cubic aluminum arsenide by GFN1-xTB (tight binding) -> atomic volume 21.7 A^3/atom [experiment: volume 22.67 Å³/atom (diffraction)]
monoclinic Pd₂GeSi (#4), (100) surface, 4.9 Å thick by PET-MAD-S 1.6 (machine-learned potential) -> E_surf 0.71 J/m²
monoclinic Al₂Ga₂SiO₈ (#12), (001) surface, 15.0 Å thick by DFT-PBEsol -> calculated VBM–CBM gap 1.55 eV
fluorite-type CuAl₂, Co_Cu, with 25% cobalt by DFT-PBE -> electronic density of states near the Fermi level (within about 0.4 eV) 0.386 states/eV per atom
tetragonal CoIrYSi₂ (#119), (100) surface, 9.9 Å thick by DFT-PBE -> E_surf 2.07 J/m²
GaAl2As3 (P3m1) by PET-OMat-S (machine-learned potential) -> atomic volume 23.6 A^3/atom
monoclinic Zn₂Mg₃O₅ (#12), (100) surface, 8.6 Å thick by HSE06+D4 -> calculated VBM–CBM gap 0.54 eV
rhombohedral B₂NP (#160), (11-20) surface, 7.2 Å thick by DFT-PBEsol -> average nearest-neighbor distance ⟨dNN⟩ 1.630 Å, film thickness (nucleus to nucleus) 6.611 Å, shortest interatomic distance d_min 1.475 Å
orthorhombic Al₆PtNiCo₂Rh₂ (#44) by DFT-PBEsol -> formation energy from the elements -0.79 eV atom⁻¹
hexagonal PdBi (#194) by DFT-PBEsol -> electronic density of states near the Fermi level (within about 0.4 eV) 0.490 states/eV per atom
orthorhombic hafnium germanate (HfGeO₄) (#65), at a (010) biaxial strain of -0.8%, indices referred to the ordered structure's axes by DFT-PBEsol -> cell parameter a 6.447 Å, unit-cell parameter b 6.667 Å, lattice parameter c 3.019 Å
rutile vanadium dioxide, (001) surface, 5.6 Å thick by DFT-PBEsol -> average nearest-neighbor distance ⟨dNN⟩ 1.775 Å, film thickness (nucleus to nucleus) 4.412 Å, shortest interatomic distance d_min 1.742 Å
trigonal hafnium oxide (HfO₂) (#164), two-dimensional structure, 3-layer-thick film by DFT-r2SCAN -> EA 3.05 eV [experiment: HfO2 (phase not stated): electron affinity 2.5 eV]
tetragonal diiron boride (Fe₂B) (#140), (101) surface, 7.9 Å thick by DFT (LDA) -> work function 4.81 eV [experiment: Fe2B (I4/mcm): work function 3.3 eV]
CoCuAl2 (P4/mmm) by SevenNet-0 (machine-learned potential) (remark: without LO-TO splitting) -> highest phonon wavenumber at q = 0 (without LO–TO splitting) 311 cm^-1
trigonal Mo₃WSe₂Te₆ (#156), As_Se (next to 3 W), 1 out of 6 by rev-vdW-DF2 -> cell parameter a 3.481 Å, lattice parameter c 27.50 Å, average bond length at the dopant site (3 nearest neighbors) 2.555 Å, relative change in volume per atom -0.237 %
tetragonal Ti₂LiO₄ (#141) by DFT (LDA) -> electronic density of states near the Fermi level (within about 0.4 eV) 0.357 states/eV per atom
cubic GaNi₂Mg (#225) by DFT-PBEsol -> atomic volume 12.5 A^3/atom
MgZnO2 (Ama2), (100) surface, 4.9 Å film by DFT-PBE -> E_surf 1.30 J/m²
cubic strontium disilicide, (001) surface, 8.1 Å thick by HSE06+D3(BJ)-ATM -> calculated VBM–CBM gap 0.00 eV [experiment: bulk SrSi2 (P4332): band gap 0.04 eV (polycrystal, electrical transport)]
La2NiS4 (I4/mmm), (100) surface, 11.7 Å film by DFT-PBE -> E_surf 0.43 J/m²
hexagonal Ni₂PAs (#187), (11-20) surface, 7.0 Å thick by DFT (LDA) -> electronic density of states near the Fermi level (within about 0.2 eV) 0.426 states/eV per atom
AgCu2Al (P3m1) by DFT-PBE -> cell parameter a 2.793 Å, lattice parameter c 8.574 Å
GdVO4 (I41/amd) by DFT-r2SCAN -> net magnetization 1.17 μB/atom